Si (silicon)
functional: WC
V/N: 20 Å3/atom
measured: volume 20.02 Å³/atom (diffraction)

triclinic ClRe3Se4 in P-1, no. 2, nanosheet, 2 layers
functional: PBE+D3(BJ)
cleaving energy: 0.4 J/m²

ScInN2 in P3m1
functional: PET-OMAD-S (machine-learned potential)
single-crystal elastic constant C44: 65.56 GPa

(100) tetragonal Al2NbNi surface in I-4m2, no. 119, 9.4 Å film
functional: MACE-MPA-0 (machine-learned potential)
surface energy per unit area: 1.8 J/m²

vacancy-ordered double perovskite Rb2SnCl6 in Fm-3m
functional: DFT (PBEsol)
remark: doubtful: it includes the strain energy of another functional's geometry
ΔEf: -1.5 eV per atom
measured: formation enthalpy -1529 kJ/mol (single crystal, 298 K)

tetragonal gamma-lithium aluminate
functional: DFT (PBEsol)
average electronic part of the relative permittivity: 2.780
directionally averaged long-wavelength refractive index: 1.667
optical birefringence (extraordinary minus ordinary): -0.020
measured: refractive index 1.6014 (γ, single crystal, at 633 nm, along c)

(010) orthorhombic AsCoCuGa surface in Pmn2_1, no. 31, 11.5 Å film
functional: PET-OMat-S (machine-learned potential)
surface energy per unit area: 1.4 J/m²

hexagonal AgCo in P-6m2, no. 187
functional: DFT (PBE)
remark: doubtful: it includes the strain energy of another functional's geometry
ΔEf: 0.5 eV per atom

Hf3SnS4Se2Te2, sheet
functional: HSE03
remark: doubtful: the step to a band edge, which was taken from another method's bands, may not hold here
work function: 5.4 eV

(010) orthorhombic MnNb surface in Cmmm, no. 65, 8.9 Å film
functional: DFT-LDA
remark: doubtful: it includes the strain energy of another functional's geometry
surface energy per unit area: 2.5 J/m²

orthorhombic HfNb2O8W in Pmmm, no. 47
functional: DFT (PBEsol)
remark: doubtful: the cell and its end members may not have kept one structure
mixing enthalpy with respect to Pmmm HfNb3O8 and Pmmm HfW3O8: 8.193 meV per atom

AgBi2Cl8Na, nanosheet
functional: DFT (PBE)
remark: doubtful: it includes the strain energy of another functional's geometry
alloy formation energy referenced to the corresponding AgBiCl4 and NaBiCl4 sheets: -0.611 meV per atom